## chalcostibite CuSbS₂, (001) in-plane biaxial strain of +1.6%
DFT (PBE) results
a-axis lattice constant: 6.232 Å
unit-cell edge length b: 3.895 Å
unit cell dimension c: 14.29 Å
theoretical density: 4.777 g cm⁻³
mean nearest-neighbor separation: 2.364 Å
minimum first-shell distance around S: 2.310 Å
experiment: CuSbS2 (Pnma): a = 6.018, b = 3.796, c = 14.495 Å (diffraction, on the paper's own axes); unstrained CuSbS2 (chalcostibite, Pnma): density = 4.95 g/cm³

## In₄S₅Se (space group C2, #5), under uniaxial strain of +1% in the [100] direction
DFT-LDA results
a-axis lattice constant: 11.52 Å
unit-cell edge length b: 6.526 Å
unit cell dimension c: 7.050 Å
theoretical density: 5.273 g cm⁻³
mean nearest-neighbor separation: 2.543 Å
minimum first-shell distance around In: 2.525 Å

## CuAg (space group P3m1, #156)
DFT (PBEsol) results
E_form: 0.10 eV/atom

## B₄P₂AsSb (space group Cm, #8)
DFT (PBEsol) results
remark: doubtful
ε(0): 10.5

## Al₃InN₄ (space group P3m1, #156), external pressure of 8 GPa
GW (G₀W₀@PBE) results
theoretical band-gap energy: 2.72 eV

## ScInO₃ (space group P6₃/mmc, #194), at the lattice parameters of InGaO₃
GW (G₀W₀@PBE) results
theoretical band-gap energy: 4.38 eV

## Li2SrTa2O7 (space group I4/mmm), +1.2% biaxial strain in the (001) plane
SevenNet-l3i5 (machine-learned potential) results
remark: without LO-TO splitting
highest-frequency Γ mode without LO–TO splitting: 767 cm^-1

## SnInAu₂Li₄ (space group R3m, #160)
revPBE results
N(E) within ~0.2 eV of EF: 0.299 states/eV per atom